With MACE-MPA-0 (machine-learned potential), we obtain for gamma-trisilicon tetranitride a volume of 9 Å³ per atom. Experiment gives Si3N4 (P63/m) a volume of 10.42 Å³/atom (diffraction). Calculations on orthorhombic ordered W₀.₂₅Mo₀.₇₅S₂ (space group Imm2) ((010) plane strained biaxially by -1.5%) with PBE+D3(BJ) yield a volume of 17 Å³ per atom. Calculations on monoclinic Al₂GaInAs₂Sb₂ (space group Cc) with PBE yield a volume of 28 Å³ per atom. Calculations on ε-cobalt monosilicide with PBE yield a volume of 11 Å³ per atom. With PET-OMat-S (machine-learned potential), we obtain for rhombohedral Pb₃Ge₂Te₅ (space group R3̄m) a volume of 32 Å³ per atom. Calculations on hexagonal ZrSiC₂ (space group P6₃mc) with WC yield a volume of 13 Å³ per atom. With PBE, we obtain for monoclinic ZnMgTe₂O₈ (space group P2) a volume of 12 Å³ per atom. With PBEsol, we obtain for monoclinic V₃MoO₈ (space group C2/m) ((001) plane strained biaxially by -0.75%) (remark: doubtful) a volume of 10 Å³ per atom. Calculations on trigonal ordered CuS₀.₅Se₀.₅ (space group P3m1) (under 10 GPa) with PBEsol yield a volume of 16 Å³ per atom. With PBE, we obtain for trigonal HgPbTe₂ (space group P3m1) a volume of 42 Å³ per atom. Calculations on rhombohedral AlPtW₃Nb₃ (space group R3) with SevenNet-l3i5 (machine-learned potential) yield a volume of 17 Å³ per atom. Calculations on cubic ordered W₀.₅Mo₀.₅O₃ (space group Fm3̄m) ((001) plane strained biaxially by +1.2%) with PET-OMAD-S (machine-learned potential) yield a volume of 14 Å³ per atom.